{"compound": "Fe2VAl", "space_group": "Fm-3m", "method": "DFT (r2SCAN)", "volume [Å³ per atom]": 11}
{"compound": "InAlP2", "space_group": "Pna21", "system": "(110) surface", "method": "r²SCAN+rVV10", "surface energy σ [J/m²]": 0.9}
{"compound": "B2 IrAl", "space_group": "Pm-3m", "method": "DFT (r2SCAN)", "shear modulus μ [GPa]": 131, "modulus of elasticity [GPa]": 335}
{"compound": "KNaGe2O5", "space_group": "P21/c", "method": "r²SCANh", "magnetic moment [μB per atom]": 0.0}
{"compound": "Cs2Ba2Mn3TeO12", "space_group": "P-3m1", "method": "r²SCAN+U", "calculated band-gap energy [eV]": 2.9}
{"compound": "Zr6CO2", "space_group": "P-31m", "system": "(0001) surface", "method": "DFT (r2SCAN)", "r²SCAN adsorption energy of H [eV]": -1.01}
{"compound": "Ga5V4O16(PO4)·H2O", "space_group": "P1", "method": "DFT (r2SCAN)", "volume [Å³ per atom]": 17}
{"compound": "BiO2", "space_group": "Pna2_1", "experimental value": "BiO2 (monoclinic, C2/c): optical gap 2.0 eV (powder, UV-Vis diffuse reflectance)", "method": "hybrid DFT (HSE06)", "calculated direct gap Eg^dir [eV]": 2.28}
{"compound": "FeAlSi4O11", "space_group": "P1", "method": "r²SCAN+U", "ρ [g/cm^3]": 2.68, "decomposition energy (negative if stable) [meV/atom]": 57}
{"compound": "Ca2GaO2(BO3)", "space_group": "Ima2", "method": "DFT (r2SCAN)", "shear modulus μ [GPa]": 67, "modulus of elasticity [GPa]": 172}
{"compound": "LiSrBiMoO6", "space_group": "Pna2_1", "method": "hybrid DFT (HSE06)", "calculated direct gap Eg^dir [eV]": 4.13, "calculated band gap with SOC [eV]": 3.96}
{"compound": "TlNbF8", "space_group": "P-1", "method": "hybrid DFT (HSE06)", "calculated direct gap Eg^dir [eV]": 4.56, "calculated band gap with SOC [eV]": 4.51}
{"compound": "Zr4N5", "space_group": "I4/m", "method": "DFT (r2SCAN)", "ρ [g/cm^3]": 6.15, "decomposition energy (negative if stable) [meV/atom]": 56, "energy of cohesion [eV per atom]": 6.97, "DOS at EF [per eV per atom]": 0.19}
{"compound": "Sc2ZrGe3", "space_group": "Pnma", "method": "DFT (r2SCAN)", "ρ [g/cm^3]": 5.84, "decomposition energy (negative if stable) [meV/atom]": 17, "energy of cohesion [eV per atom]": 5.10, "DOS at EF [per eV per atom]": 0.39}
{"compound": "Ba2Au2Si", "space_group": "Cmcm", "method": "DFT (r2SCAN)", "compression modulus [GPa]": 40}
{"compound": "In3GaSe3", "space_group": "Pnnm", "method": "the study of doping limits (r²SCAN+rVV10, against HSE06's band edges)", "p-type Fermi level limit above Ev [eV]": 0.18, "n-type pinning energy below the CBM [eV]": 0.04}
{"compound": "Cs2LaNdSe4", "space_group": "P2/m", "system": "(111) surface", "method": "r²SCAN+rVV10", "remark": "4f levels left out", "VBM depth below vacuum [eV]": 4.6}
{"compound": "Ba2YInO5", "space_group": "Ima2", "method": "DFT (r2SCAN)", "ρ [g/cm^3]": 5.74, "decomposition energy (negative if stable) [meV/atom]": 9, "energy of cohesion [eV per atom]": 5.62}
{"compound": "Zn2PN3", "space_group": "Cmc2_1", "experimental value": "band gap 4.2 eV (powder, N K-edge X-ray emission and absorption spectroscopy)", "method": "hybrid DFT (HSE06)", "calculated band-gap energy [eV]": 4.2}
{"compound": "Ti7N8", "space_group": "P4/mmm", "method": "DFT (r2SCAN)", "magnetic moment [μB per atom]": 0.0}
{"compound": "NbGaGe", "space_group": "Fdd2", "system": "(100) surface, sites: 2", "method": "RPA, on RPBE's structures", "E_ads^RPA(CO) [eV]": -1.13}
{"compound": "Mg17Si12", "space_group": "I-43m", "method": "DFT (r2SCAN)", "volume [Å³ per atom]": 18}
{"compound": "Sr8Zn4Ta3SbO20F4", "space_group": "P1", "method": "r²SCAN+U, scaled to measurement", "Mn²⁺ emission energy (r2SCAN+U) [eV]": 1.71}
{"compound": "Li2Pd2Be", "space_group": "Pm", "method": "DFT (r2SCAN)", "shear modulus μ [GPa]": 34, "modulus of elasticity [GPa]": 90}